At the r2SCAN+rVV10 level, K3H(CO3) in R-3c, No. 167 shows a net magnetic moment μ of 0.00 Bohr magnetons per atom. As measured, MgMoN2 (P63/mmc) has a volume of 9.68 Å³/atom (298 K, diffraction). At the r²SCAN level, MgMoN2 in P-6m2 shows a V/N of 9.7 Å³ per atom. At the r2SCAN+rVV10 level, rock salt thallous chloride in Fm-3m, No. 225 shows a net magnetic moment μ of 0.00 Bohr magnetons per atom. According to r2SCAN+U, Ca2AgCu6Pt7O24 in P-1, No. 2 (remark: the magnetic order is undecided) has a net magnetic moment μ of 0.08 Bohr magnetons per atom. According to r2SCAN+rVV10, TiSnMoO7 in P21/c, No. 14 has a V/N of 11.5 Å³ per atom. At the RPA on RPBE's orbitals, for r2SCAN's lowest face level, purple plague (AuAl2) in Fm-3m, No. 225 shows an E_surf (RPA) of 1.35 J/m^2. According to r²SCAN, NbO(AsO4) in P4/n has a modulus of rigidity of 54 GPa and an elastic modulus of 124 GPa. According to r2SCAN+U, Cs2CrO4 in Pnma has a K0 of 25 GPa. At the HSE06 level, Ca2YAl3Hf2O12 in I41/acd, No. 142 shows a calculated band-gap energy of 6.45 eV. According to r²SCAN, MnTi2O6 in Cmmm, No. 65 has a highest magnetic moment on any atom of 2.49 Bohr magnetons, a saturation magnetization of 0.00 T and an energy advantage of parallel spin alignment over the best alternative arrangement of -16 meV per magnetic atom. At the r2SCAN+rVV10 level, stannite Ag2CdGeSe4 shows a density of 5.72 g/cm³, an E_hull (compound itself excluded from the hull) of 21 meV per atom and a cohesive energy of the solid of 3.15 eV atom⁻¹. According to r²SCAN, the (112) surface of SrPd2As2 in P4/nmm has an E_surf of 0.70 J/m^2. At the PBE0 level, BeSiO3 in Ibam, No. 72 shows a calculated band-gap energy of 8.27 eV. At the r²SCAN level, Li2Ni23O24 in P2/m, No. 10 shows a highest magnetic moment on any atom of 1.59 Bohr magnetons, a saturation magnetization of 0.05 T and an energy advantage of parallel spin alignment over the best alternative arrangement of -158 meV per magnetic atom. At the r2SCAN+rVV10 level, Rb5Ag42 in Cmmm, No. 65 shows an E_surf for the lowest-energy termination of the most easily formed face of 0.11 J/m^2 and an electron work function for the energetically most favorable surface orientation and termination of 2.26 eV. At the GGA-PBEsol level, Zr8C7Sb2 in P-3m1 shows a V/N of 15.1 Å³ per atom. According to r²SCAN, LiCo2O4 in P2/m, No. 10 has a V/N of 9.2 Å³ per atom. At the r²SCAN level, Ga3AlO6 in P21/m, No. 11 shows a net magnetic moment μ of 0.00 Bohr magnetons per atom. At the GGA-PBEsol level, the MgNiIrIn(331) surface in F-43m, No. 216 (treated as non-magnetic) shows an E_surf of 1.54 J/m^2. At the r2SCAN+U level, Y18MnMo5O36 in P-1 (remark: the magnetic order is undecided) shows a highest magnetic moment on any atom of 3.40 Bohr magnetons, a saturation magnetization of 0.10 T and an energy advantage of parallel spin alignment over the best alternative arrangement of 0.0 meV per magnetic atom. According to r2SCAN+rVV10, Sc7In3S12 in P-1, No. 2 has an area-averaged γ of the equilibrium crystal shape (ECS) of 0.41 J/m^2, a fraction of the Wulff shape covered by the predominant {hkl} family of 58 %, a particle flatness (Wulff model) of 2.94, an elongation of the equilibrium morphology of 1.07, a sphericity Ψ of the equilibrium particle shape of 0.74 and a formation energy of a 5 nm nanoparticle of -1.744 eV atom⁻¹. According to r²SCAN, the SnGe4Si5(310) surface in I-4, No. 82 has an E_surf of 1.26 J/m^2. At the HSE06, as a correction to r2SCAN+rVV10 level, the CsSrSb(100) surface in Pnma, No. 62 (remark: edges about 0.3 eV deeper on a face of like energy) shows an IP_HSE06 of 2.68 eV and an E_vac − E_CBM (HSE06, most stable face) of 0.49 eV. At the r²SCAN level, Sc3ON2 in C2/m shows a density of 4.41 g/cm³, an E_hull (compound itself excluded from the hull) of -6 meV per atom, a cohesive energy of the solid of 6.69 eV atom⁻¹ and a total density of states (TDOS) at EF of 0.20 per eV per atom. According to r²SCAN, the lutetium hafnate(201) surface in Cm, No. 8 has an E_surf of 1.08 J/m^2. According to r2SCAN+U+rVV10, Co2TcO4(OH)3 in P-3 has an exfoliation energy normalised by in-plane area of 12.4 meV/Å² and a non-dispersion part of the exfoliation energy of 2.9 meV/Å². At the RPBE level, the (001) surface of NaPd8Se4Br8 in P-4m2 (slab: large) (remark: relaxed again to a volume 11% larger than its try's) shows an adsorption energy of H2O calculated with the RPBE functional of -0.43 eV. According to r²SCAN, the (111) surface of antifluorite Li2S in Fm-3m has an ionization potential of 4.80 eV. According to r²SCAN, CaGe2S2 in P-3m1, No. 164 has a density of 3.40 g/cm³, an E_hull (compound itself excluded from the hull) of 34 meV per atom and a cohesive energy of the solid of 4.24 eV atom⁻¹. According to r²SCAN, ZnBeSnGeN4 in Pc, No. 7 has a ΔEf of -0.39 eV atom⁻¹. At the r²SCAN level, Al8F25 in P-42m, No. 111 shows a net magnetic moment μ of 0.00 Bohr magnetons per atom. According to GGA-PBEsol, RaRhCu in Imma, No. 74 has a K0 of 83 GPa.